| Crystal | Space group | System | experiment | Method | Remark | Result |
|---|---|---|---|---|---|---|
| cubic Mg6ZnGa | Pm-3, No. 200 | - | - | MS-PBEl | - | volume per atom 20.8 A^3/atom |
| orthorhombic NbWMoSi6 | Fmm2, No. 42 | - | - | HSE | - | electronic density of states near the Fermi level (within about 0.2 eV) 0.238 states/eV per atom |
| rhombohedral SrIn2PbCl6 | R3, No. 146 | at the lattice parameters of CaIn2PbCl6 | - | GGA-PBEsol | without LO-TO splitting | highest optical phonon frequency at Γ 245 cm^-1 |
| Sr2ZnO3 | Immm | - | - | vdW-DF-cx | - | min. optical phonon freq. at Γ (imag. as negative) -59.35 cm^-1 |
| Al2PSb | R3m | at 1 GPa | - | GW (G0W0 from r2SCAN) | - | computed energy gap 0.96 eV |
| tetragonal BaCaIn2Al2Te8 | P422, No. 89 | -3% biaxial strain parallel to (001) | - | r²SCAN | - | lattice parameter a 8.197 angstrom; c-axis lattice parameter 7.134 angstrom; crystal density 5.134 g cm⁻³; mean nearest-neighbor separation 2.783 angstrom; shortest In–neighbor distance in the first coordination shell 2.808 angstrom; largest In–ligand distance in the first coordination shell 2.808 angstrom |
| trigonal Se | P3121 | +2% uniaxial strain along [0001] | unstrained Se (P3221): volume 27.10 Å³/atom (diffraction) | rev-vdW-DF2 | - | volume per atom 25.6 A^3/atom |
| monoclinic PbGe3O8 | P2/m, No. 10 | at the lattice parameters of SnGe3O8 | - | TPSSh | - | computed lowest direct bandgap 1.890 eV |
| tetragonal Fr3ScF6 | I4/m, No. 87 | - | - | r²SCAN | doubtful: two programs disagree under PBEsol | direction-averaged hole mass mh (harmonic mean) 3.522 m₀ |
| orthorhombic Zr2TiPt3GeSi2 | Imm2, No. 44 | - | - | PBE0 | - | computed energy gap 2.36 eV |
| rhombohedral Zn2CdTeO6 | R3, No. 146 | - | - | r2SCAN+D4 | - | static k value 14.5 |
| tetragonal Na2CdPbO4 | I-42m, No. 121 | - | - | GGA-PBEsol | doubtful | direction-averaged hole mass mh (harmonic mean) 0.908 m₀ |